* hexagonal In₃PAs₂ (space group P6₃mc), neutral As monovacancy (V_{As}) (site 1 of 2), 36-atom cell: r2SCAN meta-GGA mean outward shift of the defect site's first shell of neighbours -0.327 Å, largest shift of a host atom 0.348 Å
* rock-salt SrO: r2SCAN meta-GGA volume 17 Å³ per atom [measured: volume 17.18 Å³/atom (diffraction)]
* orthorhombic SrPtH₄ (space group Immm): PET-OMat-S+D3(BJ) (machine-learned potential) formation energy -0.6 eV per atom
* orthorhombic TiNiAl₂ (space group Cmcm): r2SCAN meta-GGA formation energy -0.6 eV per atom
* triclinic Ca₃Ag₄Al₇ (space group P1̄), neutral Ca monovacancy (V_{Ca}) (17-fold site), 28-atom cell, from the pure elements: r2SCAN meta-GGA formation energy 2.5 eV
* cubic NiSeS(001) slab (space group P2₁3), 11.3 Å film: r2SCAN meta-GGA work function 4.9 eV
* monoclinic NiS₂ (space group P2₁/c), two-dimensional (2D) nanosheet, 2 layers: r²SCAN+rVV10 calculated smallest direct gap 0.858 eV
* tetragonal Ti₂Ir₂Au (space group P4/mbm), neutral Au-on-Ir antisite (Au_{Ir}), 30-atom cell: HSE06 hybrid DFT density of states within about 0.4 eV of the Fermi level 0.409 states/eV per atom